{"formula": "In₂CrO₆", "sg": "P3̄1m", "case": "+3% uniaxial strain along [0001]", "xc": "DFT-PBE", "calculated minimum direct band gap [eV]": 0.709}
{"formula": "Cs₄SnS₄", "sg": "P4̄3m", "xc": "DFT-PBE", "calculated minimum direct band gap [eV]": 2.409}
{"formula": "InSbSeTe₂", "case": "2D form, -0.5% biaxial strain in its plane", "xc": "HSEsol", "calculated minimum direct band gap [eV]": 1.147}
{"formula": "Lu₂TaNbO₈", "sg": "Immm", "xc": "HSE06@PBE", "calculated minimum direct band gap [eV]": 4.445}
{"formula": "BiAlS₃", "sg": "P2₁/m", "xc": "PBE0@PBE", "calculated minimum direct band gap [eV]": 2.777}
{"formula": "indium tantalate", "sg": "Cmmm", "case": "-1% biaxial strain in the (100) plane", "xc": "DFT-r2SCAN", "calculated minimum direct band gap [eV]": 2.913}
{"formula": "BaSrTi2O6", "sg": "R3m", "xc": "DFT-PBE", "calculated minimum direct band gap [eV]": 2.342, "measured": "BaSrTi2O6 (alloy, Pm-3m): smallest direct gap 3.96 eV (film, optical transmittance)"}
{"formula": "TiSO₅", "sg": "Pnma", "case": "+1.5% shear strain between [100] and [001]", "xc": "r²SCAN+D3(BJ)", "calculated minimum direct band gap [eV]": 2.521}
{"formula": "Hf₂SSe₃", "sg": "P3̄m1", "xc": "HSE06@PBE", "calculated minimum direct band gap [eV]": 2.134, "measured": "Hf2SSe3 (alloy, P-3m1): band gap 1.35 eV (300 K, optical absorption edge)"}
{"formula": "titanium dioxide", "sg": "P6₂22", "case": "at 6 GPa", "xc": "HSEsol", "calculated minimum direct band gap [eV]": 5.327, "measured": "TiO2 (anatase, I41/amd) at ambient pressure: smallest direct gap 3.5 eV"}
{"formula": "ScLaAl₂O₆", "sg": "P3̄m1", "xc": "WC", "calculated minimum direct band gap [eV]": 3.788}
{"formula": "Mg₃Cd₂O₅", "sg": "I4/mmm", "case": "-1.2% biaxial strain in the (100) plane", "xc": "vdW-DF-cx", "calculated minimum direct band gap [eV]": 2.052}
{"formula": "YSc3In3N7", "sg": "R3m", "xc": "DFT-PBEsol", "calculated minimum direct band gap [eV]": 1.513}
{"formula": "In₃GaP₄", "sg": "R3m", "case": "+1.5% uniaxial strain along [0001]", "xc": "DFT (LDA)", "calculated minimum direct band gap [eV]": 0.422, "measured": "In0.75Ga0.25P (P63mc): band gap 1.6 eV (nanostructure, 10 K, photoluminescence assigned to band-to-band emission)"}
{"formula": "TeMoO₆", "sg": "P4mm", "xc": "DFT-r2SCAN", "calculated minimum direct band gap [eV]": 2.104}
{"formula": "CaSnO₂", "case": "2D form, -0.8% biaxial strain in its plane", "xc": "HSE06@PBE", "calculated minimum direct band gap [eV]": 2.764}